DFT results

[r2SCAN+rVV10] monoclinic tin selenide (Sn₆Se₅) (C2/m, #12), (221̄)-oriented surface: electron work function = 4.36 eV
[r²SCAN] orthorhombic perovskite MgGeO₃: modulus of rigidity = 128 GPa, Young's modulus E = 321 GPa
[r²SCAN] monoclinic Sc₈As₄S₃ (C2/m, #12): unscreened plasma frequency ωp from the r²SCAN functional = 2.95 eV, r2SCAN resistivity of a square wire of width 8 nm at 300 K = 66.6 uOhm cm, resistivity due to phonon scattering at 77 K, calculated with Ziman's formula = 4.98 uOhm cm, Drude relaxation time at 300 K (r2SCAN) = 12.5 fs, r2SCAN phonon-limited TCR at 300 K = 0.384 % per K, maximum-to-minimum directional resistivity ratio from the r²SCAN functional = 1.10
[r²SCAN] chalcopyrite CdGeP₂, (103)-oriented surface: specific surface energy = 0.78 J m-2
[HSE06] La(CN2)F (Cmcm): computed electronic band gap = 3.95 eV
[r2SCAN, with HSE06's ε∞] tetragonal zinc manganese oxide (Zn₃Mn₉O₁₆) (P4̄m2, #115): highest optical phonon frequency for q → 0 including the nonanalytic term = 729 cm-1, static birefringence = 0.0598
[r²SCAN] beta-MnO₂ (P4₂/mnm, #136): highest magnetic moment on any atom = 2.39 Bohr magnetons, Js = 0.00 T, energetic preference for ferromagnetism over the lowest-lying alternative ordering = -59 meV per magnetic atom [observed: ordered moment 2.34 μB (rutile, for Mn, neutron scattering)]
[HSEsol] Ba2ZnO2I2 (C2/m): ε_inf = 3.97, frequency of the lowest-lying optic mode at the zone centre = 52 cm-1, highest optical phonon frequency for q → 0 including the nonanalytic term = 709 cm-1
[r²SCAN] orthorhombic Li₂SiO₃ (Cmc2₁, #36): crystal density = 2.55 g cm⁻³, decomposition energy (negative if stable) = -42 meV atom⁻¹, cohesive energy = 5.46 eV atom⁻¹ [observed: density 2.52 g/cm³ (298 K)]
[r2SCAN, with HSE06's ε∞] rhombohedral manganese indium chromium selenide (Mn₂InCr₃Se₈) (R3̄m, #166): highest optical phonon frequency for q → 0 including the nonanalytic term = 281 cm-1, greatest of the three principal refractive indices = 2.94
[Boltzmann transport at a constant relaxation time (r2SCAN's bands fitted to HSE06's, with spin-orbit coupling)] monoclinic Cu₂Ga₂TeS₃ (C2, #5), temperature: 900, bands: hse06, doping: 19: n-type Seebeck coefficient S (10¹⁹ cm⁻³, 900 K, CRTA) = -236 uV/K, electron conductivity effective mass at 900 K and a carrier concentration of 10¹⁹ cm⁻³ = 0.24 m0, n-type complexity factor Nv*K* at 900 K and n = 10¹⁹ cm⁻³ = 0.8, doping-optimized n-type power factor at 900 K for a 10 fs scattering time = 8.5 μW/(cm K²), doping-optimised n-type power factor along the most favourable axis at 900 K for a 10 fs scattering time = 8.9 μW/(cm K²), n-type power factor anisotropy at 900 K (best-axis peak over worst-axis value at the same doping) = 1.1
[r2SCAN0] monoclinic strontium lead oxide (SrPbO₂) (C2/c, #15): E_f = -2.04 eV atom⁻¹